{"compound": "Co3PtNi2", "space_group": "P2/m", "system": "+1.5% uniaxial strain along [010]", "method": "PET-OMat-S (machine-learned potential)", "V/N [Å³ per atom]": 12}
{"compound": "SrNiPdSn2", "space_group": "P4/nmm", "method": "PBEsol", "V/N [Å³ per atom]": 22}
{"compound": "Te2AsPCl2", "space_group": "Cm", "method": "PET-MAD-S 1.6+D3(BJ) (machine-learned potential)", "V/N [Å³ per atom]": 26}
{"compound": "Sr2Ca3Ir2", "space_group": "C2/m", "method": "PET-OMat-S (machine-learned potential)", "V/N [Å³ per atom]": 30}
{"compound": "PtIrGeSi", "space_group": "Pm", "system": "+0.75% biaxial strain in the (010) plane", "method": "r2SCAN", "V/N [Å³ per atom]": 15}
{"compound": "Zr3GeO8", "space_group": "I-42m", "system": "at 1.5 GPa", "method": "PBEsol", "V/N [Å³ per atom]": 11, "measured": "Zr3GeO8 (I-42m) at ambient pressure: volume = 10.91 Å³/atom (diffraction)"}
{"compound": "MgBi2O4", "space_group": "C2/m", "method": "PBEsol", "V/N [Å³ per atom]": 14}
{"compound": "Ti2Fe2Rh2AlGa", "space_group": "P-4m2", "method": "MACE-MPA-0 (machine-learned potential)", "V/N [Å³ per atom]": 13}
{"compound": "WAl2", "space_group": "P6422", "method": "r2SCAN", "V/N [Å³ per atom]": 15}
{"compound": "Sr3MnN3", "space_group": "P63/m", "system": "-0.5% biaxial strain in the (0001) plane", "method": "PET-OMat-S (machine-learned potential)", "V/N [Å³ per atom]": 19}
{"compound": "CoCuAl", "space_group": "F-43m", "method": "r2SCAN", "V/N [Å³ per atom]": 14}
{"compound": "BaC2", "space_group": "C2/c", "method": "PET-OMAD-S (machine-learned potential)", "V/N [Å³ per atom]": 23}
{"compound": "KIrSe2", "space_group": "P-3m1", "method": "PBEsol", "V/N [Å³ per atom]": 23}
{"compound": "ScZrNO2", "space_group": "I212121", "system": "at 8 GPa", "method": "PBEsol", "V/N [Å³ per atom]": 12}
{"compound": "SrCaCo4C4", "space_group": "I422", "method": "r2SCAN", "V/N [Å³ per atom]": 15}
{"compound": "PbTe", "space_group": "P63mc", "method": "LDA", "V/N [Å³ per atom]": 34, "measured": "PbTe (Fm-3m): volume = 33.36 Å³/atom (120 K, diffraction)"}
{"compound": "SnCl2", "space_group": "P63mc", "method": "rVV10", "V/N [Å³ per atom]": 30, "measured": "SnCl2 (Pnma): volume = 26.49 Å³/atom (diffraction)"}
{"compound": "PtLi7", "space_group": "Fm-3m", "system": "+3% biaxial strain in the (001) plane", "method": "MACE-MPA-0 (machine-learned potential)", "V/N [Å³ per atom]": 16}
{"compound": "Ni2AgPb", "space_group": "P4/mmm", "method": "r2SCAN", "V/N [Å³ per atom]": 15}
{"compound": "CoPd3Au2Sn8", "space_group": "Pm", "method": "PET-OMat-S (machine-learned potential)", "V/N [Å³ per atom]": 22}
{"compound": "ordered Si0.5Sn0.5", "space_group": "P63mc", "method": "LDA", "V/N [Å³ per atom]": 26}
{"compound": "Au2AlInO4", "space_group": "R-3m", "method": "N12", "V/N [Å³ per atom]": 13}
{"compound": "Ge", "space_group": "P63/mmc", "method": "r2SCAN", "V/N [Å³ per atom]": 19, "measured": "Ge (Fd-3m): volume = 22.64 Å³/atom (298 K, diffraction)"}
{"compound": "SrVF6", "space_group": "R-3m", "system": "spins alternating (10-10) planes", "method": "PBEsol", "V/N [Å³ per atom]": 13}
{"compound": "MoReS4", "space_group": "P21/m", "method": "r2SCAN+D3(BJ)", "V/N [Å³ per atom]": 18}
{"compound": "V7Ni", "space_group": "I4/mmm", "method": "WC", "V/N [Å³ per atom]": 13}
{"compound": "C2H3InClN", "space_group": "P21/m", "system": "at 0.5 GPa", "method": "r2SCAN+D3(BJ)", "V/N [Å³ per atom]": 15}
{"compound": "C4H9Cl2F3O3PSeSb", "space_group": "P21/c", "method": "rVV10", "V/N [Å³ per atom]": 14}
{"compound": "Sc3HfCd4", "space_group": "P4/mmm", "method": "vdW-DF", "V/N [Å³ per atom]": 22}
{"compound": "C12H12Br4CuN2", "space_group": "P-1", "system": "-0.8% biaxial strain in the (100) plane", "method": "r2SCAN+D3(BJ)", "V/N [Å³ per atom]": 12, "measured": "unstrained C12H12Br4CuN2 (P-1): volume = 12.62 Å³/atom (120 K, diffraction)"}
{"compound": "Co2Sb3", "space_group": "R-3c", "method": "PET-OMat-S (machine-learned potential)", "V/N [Å³ per atom]": 19}
{"compound": "CSe2", "space_group": "Pa-3", "system": "at 1 GPa", "method": "r2SCAN+D3(BJ)", "V/N [Å³ per atom]": 27}